First-principles data

Compound; Symmetry; System; Theory; Remark; Result; experiment
ordered Ba0.5Sr0.5As; P-6m2; -; PBEsol on HSE06 bands + SOC; -; "μn (directional avg., T = 300 K) 165.0 cm²/(V s); basal-plane electron mobility at room temperature 82.67 cm²/(V s); electron mobility along the c axis at room temperature 329.8 cm²/(V s); isotropically averaged hole mobility (T = 300 K) 34.54 cm²/(V s); in-plane (ab) hole mobility at room temperature 30.37 cm²/(V s); 300 K hole mobility along the crystallographic c axis 42.90 cm²/(V s)"; -
BaCu2; P6/mmm; constrained to the BaAu2 lattice; HSE06; -; computed Eg 0.0 eV; -
3R-WS2; R3m; shear strain of +3% between the [1-100] and [11-20] directions; rev-vdW-DF2; without LO-TO splitting; maximum zone-center phonon frequency (no LO-TO splitting) 425 1/cm; unstrained WS2 (P63/mmc): highest zone-centre phonon = 438.3 cm⁻¹ (powder, 300 K, infrared reflectance)
HfFeIrIn; F-43m; -; OFR2; -; volume per atom 16 Å³ per atom; -
LaInTe2; Amm2; -; PBEsol; -; enthalpy of formation -1.1 eV/atom; -
ZrNb2N3; R32; -; r2SCAN+D3(BJ)-ATM; -; volume per atom 11 Å³ per atom; -
SrZrSi2O7; C2; -; rigid-ion Morse (force field); -; compression modulus 147 GPa; -
TaNbZn; P4/nmm; -; SG4; -; volume per atom 17 Å³ per atom; -